DFT results

With PBEsol, we obtain for Sr2CuWO6 (I4/m, tetragonal) (biaxial ε_∥ = +0.75%, (100) plane) a calculated band gap of 0.0 eV. With LDA, we obtain for Bi2SbS4 (Imma, orthorhombic) (remark: doubtful: it relaxed to a cell whose proportions differ from the given one's by over 8%) a lowest optical phonon at the zone centre (negative if imaginary) of -90.28 cm⁻¹. With revTPSS, we obtain for Hf4BO3 (Pm-3m) a density of states within about 0.2 eV of the Fermi level of 0.431 states/eV per atom. With PBEsol, we obtain for Mn4Co3Ni (Amm2, orthorhombic) a density of states within about 0.2 eV of the Fermi level of 1.087 states/eV per atom, a shear modulus (Hill average) of 106.8 GPa, a Young's modulus (Hill average) of 286.3 GPa, a Poisson's ratio (Hill average) of 0.340, a longitudinal speed of sound in a polycrystal of 6.878 km/s and a transverse speed of sound in a polycrystal of 3.384 km/s. Calculations on Ti2HfVN4 (R3m) (+1.5% biaxial strain in the (0001) plane) with mBEEF yield a volume of 10 Å³/atom. Calculations on Ni2CuAuSe8 (C2/m) with LDA yield a density of states within about 0.4 eV of the Fermi level of 0.482 states/eV per atom. With r2SCAN, we obtain for TiNi6Ge (P4/mmm, tetragonal) a density of states within about 0.2 eV of the Fermi level of 0.455 states/eV per atom, a shear modulus (Hill average) of 100.1 GPa, a Young's modulus (Hill average) of 259.7 GPa, an elastic constant C11 of 306.6 GPa, an elastic constant C12 of 165.1 GPa and an elastic constant C13 of 171.8 GPa. With HLE16, we obtain for Ba2HfSTe2Se (Immm, orthorhombic) (biaxial ε_∥ = -0.8%, (010) plane) a calculated smallest direct gap of 0.548 eV. Calculations on AgCu3Ga3 (I4mm, tetragonal) with PBEsol yield a volume of 14 Å³/atom. With r2SCAN, we obtain for Sr2Sc2O5 (C2/m, monoclinic) a volume of 15 Å³/atom. Calculations on Mo2TaNbAs6 (Cm, monoclinic) (at p = 12 GPa) with PBEsol yield a volume of 16 Å³/atom. Calculations on VW3 (Immm) (-1.6% biaxial strain in the (010) plane) with PBEsol yield a volume of 15 Å³/atom. With PBEsol, we obtain for Mg2Al (C2/c, monoclinic) an elastic Debye temperature of 320.2 K. With PBEsol, we obtain for Li2MnSiSe4 (I-42m, tetragonal) (biaxial ε_∥ = +2.25%, (001) plane) a volume of 23 Å³/atom. With HSE06, we obtain for MgPt4Ni2Pd2 (Imm2) a calculated band gap of 0.0 eV. With PBEsol, we obtain for Co3Se2 (Cmcm, orthorhombic) a volume of 13 Å³/atom. Calculations on Mn4Si7 (P-4c2, tetragonal) (+1.6% [001] uniaxial strain) with AM05 (remark: doubtful) yield a mean electron mass of 5.11 m_e. With PET-OMat-S+D3(BJ) (machine-learned potential), we obtain for HgIn4As4Se (R3m) an elastic constant C44 of 19.60 GPa, a Poisson's ratio (Hill average) of 0.312, a longitudinal speed of sound in a polycrystal of 3.704 km/s, a transverse speed of sound in a polycrystal of 1.936 km/s and an elastic Debye temperature of 210.4 K. Calculations on NbCr2InB4 (Pmmm, orthorhombic) with r2SCAN+rVV10 yield a density of states within about 0.2 eV of the Fermi level of 0.464 states/eV per atom. Calculations on Ta3Mo5 (Imm2, orthorhombic) (at p = 8 GPa) with MACE-MPA-0 (machine-learned potential) yield a volume of 16 Å³/atom. With PBEsol, we obtain for rhombohedral perovskite KNbO3 (biaxially strained by +2% in the (10-10) plane, cell otherwise fixed) a mean distance to the nearest neighbour of 2.063 Å, a shortest distance from O to its first shell of neighbours of 1.885 Å and a longest distance from O to its first shell of neighbours of 2.198 Å. Calculations on cubic Cs2AgBiBr6 (biaxial ε_∥ = +2%, (111) plane) with HSE06@PBE yield a calculated smallest direct gap of 3.144 eV. Measurements on Cs2AgBiBr6 (Fm-3m) find a smallest direct gap of 2.5 eV (film, optical absorption). With r2SCAN, we obtain for NaInO2 (R-3m, rhombohedral) (-1.6% [1-100] uniaxial strain) an energy relative to the unstrained cell of 2.089 meV/atom and a uniaxial stress, positive in tension of -3.242 GPa. Calculations on NbAuAl (P63/mmc) with RPA@r2SCAN yield an energy of formation of -0.3 eV/atom.